Calculated properties

We ran HSE06@PBE on InGaAlAs3 [P3m1] and found that its calculated direct gap Eg,dir is 0.899 eV.
We ran optB88-vdW on the (100) surface of Ga3As2Sb [Imm2] (8.2 Å film) and found that its calculated direct gap Eg,dir is 1.022 eV.
When a (112̄0) slab of HfSiC₂ [R3m, #160] (9.9 Å thick film) is calculated with PBE, the calculated direct gap Eg,dir is 0.964 eV.
We ran WC on a (1 0 0) slab of GeHfO₄ [Cmmm, #65] (9.8 Å thick film) and found that its calculated direct gap Eg,dir is 0.507 eV.
When a (0 1 0) slab of Ca₃SrO₄ [C2/m, #12] (3.4 Å thick film) is calculated with HSE06@PBE, the calculated direct gap Eg,dir is 3.576 eV.
Experimentally, bulk ZnS (2H, P63mc) has a band gap of 3.91 eV (2 K, gap at Gamma). When a (101̄0) slab of 2H-zinc monosulfide (9.8 Å thick film) is calculated with HSE06@PBE, the calculated direct gap Eg,dir is 3.511 eV.
In experiments on Al0.5In0.5N (alloy, wurtzite, P63mc), the optical gap is 2.56 eV (film, sputtered on sapphire, degenerate n-type 10^20-10^21 cm-3, Burstein-Moss shifted). When a (112̄0) slab of AlInN₂ [P3m1, #156] (6.6 Å thick film) is calculated with HSE06@PBE, the calculated direct gap Eg,dir is 2.186 eV.
We ran vdW-DF-cx on a (1 0 0) slab of matlockite-type BaFCl (6.6 Å thick film) and found that its calculated direct gap Eg,dir is 5.389 eV.
When a (0 0 1) slab of zinc tungsten oxide [P2/c, #13] (7.4 Å thick film) is calculated with HSE06@PBE, the calculated direct gap Eg,dir is 3.906 eV.
We ran PBE on the (010) surface of Al5GaSb6 [Cm] (6.6 Å film) (remark: doubtful: the gap is so narrow that the bands may be crossed or inverted) and found that its calculated direct gap Eg,dir is 0.260 eV.
In the lab, bulk HfO2 (phase not stated) shows a smallest direct gap of 5.9 eV. When the (100) surface of HfO2 [P42/nmc] (7.1 Å film) is calculated with HSE06@PBE, the calculated direct gap Eg,dir is 5.653 eV.
As measured, ZnMgO2 (alloy, P63mc) has a band gap of 4.5 eV (film). When a (101̄0) slab of ZnMgO₂ [R3̄m, #166] (4.4 Å thick film) is calculated with LDA, the calculated direct gap Eg,dir is 0.832 eV.
When a (0 0 1) slab of NaCl-type ytterbium(II) sulfide (17.0 Å thick film) is calculated with HSEsol (remark: 4f levels left out), the calculated direct gap Eg,dir is 2.718 eV.
Experimentally, bulk CdTe (sphalerite, F-43m) has a band gap of 1.5 eV (at Γ). When a (1 1 0) slab of zinc-blende cadmium(II) telluride (6.8 Å thick film) is calculated with LDA, the calculated direct gap Eg,dir is 1.428 eV.
When a (1 0 0) slab of α-anhydrous cadmium sulfate (9.8 Å thick film) is calculated with PBE+D3, the calculated direct gap Eg,dir is 3.380 eV.
When the (010) surface of LiC [Immm] (12.1 Å film) is calculated with HSE06@PBE, the calculated direct gap Eg,dir is 4.102 eV.
When a (112̄0) slab of CSi₃ [P3m1, #156] (6.8 Å thick film) is calculated with PW91, the calculated direct gap Eg,dir is 0.611 eV.
We ran LDA on a (0 1 0) slab of InCsTe₃ [P2₁/c, #14] (6.6 Å thick film) and found that its calculated direct gap Eg,dir is 1.583 eV.
When a (112̄0) slab of B₂NP [R3m, #160] (8.7 Å thick film) is calculated with PBEsol (remark: doubtful: the gap is so narrow that the bands may be crossed or inverted), the calculated direct gap Eg,dir is 0.830 eV.
When AlIn₂PAs₂ [Cm, #8] is calculated with PBE, the calculated direct gap Eg,dir is 0.456 eV.
We ran PBE+D3(BJ) on a sheet of Hf2ZrS3Se3 [Cm] (1 layer) and found that its calculated direct gap Eg,dir is 0.769 eV.
We ran HSE06@PBE on a sheet of B2CSe [R3m] (1 layer) and found that its calculated direct gap Eg,dir is 3.480 eV.
In the lab, bulk LiNbO3 (R3c) shows a smallest direct gap of 3.9 eV (single crystal, 298 K, direct transition). We ran PBEsol on a (112̄0) slab of ferroelectric lithium metaniobate [R3c, #161] (7.7 Å thick film) and found that its calculated direct gap Eg,dir is 2.679 eV.
As measured, BN (hexagonal (layered), P63/mmc) has a smallest direct gap of 6.42 eV (film, 300 K, photocurrent excitation spectroscopy). We ran PBE on a (112̄0) slab of w-boron nitride (7.6 Å thick film) and found that its calculated direct gap Eg,dir is 4.272 eV.
When a (1 1 0) slab of Si₂CGe [I4̄2d, #122] (8.8 Å thick film) is calculated with LAK (remark: doubtful: the gap is so narrow that the bands may be crossed or inverted), the calculated direct gap Eg,dir is 0.391 eV.
We ran HSE06@PBE on Cd₃Se₂S [Cmc2₁, #36] and found that its calculated direct gap Eg,dir is 1.603 eV.
We ran r²SCAN on a (1 0 0) slab of RbCsO₂ [Imm2, #44] (4.2 Å thick film) and found that its calculated direct gap Eg,dir is 1.465 eV.
As measured, bulk Si (Fd-3m) has a smallest direct gap of 3.4 eV (300 K). When the (111) surface of diamond cubic Si [Fd-3m] (15.7 Å film, hydrogen-capped) is calculated with HSE06@PBE, the calculated direct gap Eg,dir is 2.390 eV.
When a (112̄0) slab of ZnCdMgO₃ [P3m1, #156] (8.4 Å thick film) is calculated with HSE06@PBE, the calculated direct gap Eg,dir is 2.617 eV.
Experiment gives bulk Al2O3 (α, R-3c) a band gap of 8.7 eV (single crystal). We ran PBEsol+D3 on the (001) surface of theta-Al2O3 [C2/m] (16.5 Å film) and found that its calculated direct gap Eg,dir is 2.712 eV.
When a nanosheet of Al₂SeS [R3m, #160] (2-layer slab) is calculated with PBE+D3(BJ), the calculated direct gap Eg,dir is 2.515 eV.
Measurements on bulk GeS (Pnma) find a smallest direct gap of 1.59 eV (single crystal, 295 K, photoreflectance). We ran rev-vdW-DF2 on a sheet of orthorhombic GeS [Pnma] (3 layers) and found that its calculated direct gap Eg,dir is 1.323 eV.